PBEsol gives Cs2SrOsO6 [Fm-3m] (on the lattice of Rb2SrOsO6) a lowest optical phonon at the zone centre (negative if imaginary) of 89.00 cm⁻¹ and a birefringence (extraordinary less ordinary index) of 0.000.

PBEsol gives Ba3Hf2O7 [I4/mmm] (+1.5% biaxial strain in the (100) plane) (remark: without LO-TO splitting) a highest zone-center phonon of 639 cm-1.

HSE06 predicts that Pt₂ZnAl [P4/mmm] has a formation energy of -0.95 eV/atom.

r²SCAN+D3(BJ)-ATM predicts that triclinic CaGe₂O₅ (-1% (100) biaxial strain) has an energy relative to the unstrained cell of 2.211 meV/atom and a mean in-plane stress, positive in tension of -3.176 GPa.

optPBE-vdW predicts that TiPtNiZn [F222] has a volume of 14.0 Å³/atom.

HSE06 gives KCd2InSe4 [I-42m] (remark: doubtful: it relaxed to a cell whose proportions differ from the given one's by over 8%) a transverse speed of sound in a polycrystal of 1.368 km/s and an elastic Debye temperature of 145.4 K.

PET-MAD-S 1.6 (machine-learned potential) predicts that MgPb₇SSe₇ [P3m1] (remark: doubtful: the cells may differ in a second way, such as a distortion that only some of them made, so their differences needn't come from the stated change) has a lowest optical phonon at the zone centre (negative if imaginary) of 16.94 cm⁻¹.

LDA predicts that Sc₂AuIn [P4/mmm] (at p = 1 GPa) (remark: doubtful: differences from other cells or methods may come from unequal k-meshes, smearings or other settings; without LO-TO splitting) has a highest zone-center phonon of 238 cm-1.

LDA gives ScZr₄Al [Cmmm] (remark: doubtful: it includes the strain energy of another functional's geometry) a formation energy of -0.17 eV/atom.

r²SCAN predicts that Au₂ZnSiTe₄ [I-4] (remark: without LO-TO splitting) has a highest zone-center phonon of 325 cm-1.

AM05 predicts that NaLi₂P [Fm-3m] has a hole mass (harmonic mean over directions) of 0.361 m_e.

PBEsol predicts that PtAs2 [Pa-3] has a lattice constant a of 5.983 Å, a density of 10.70 g/cm³, a mean distance to the nearest neighbour of 2.450 Å and a mean distance from Pt to its 6 nearest neighbours of 2.496 Å. Experiment gives it a = 5.968 Å (diffraction) and a density of 10.58 g/cm³ (pyrite).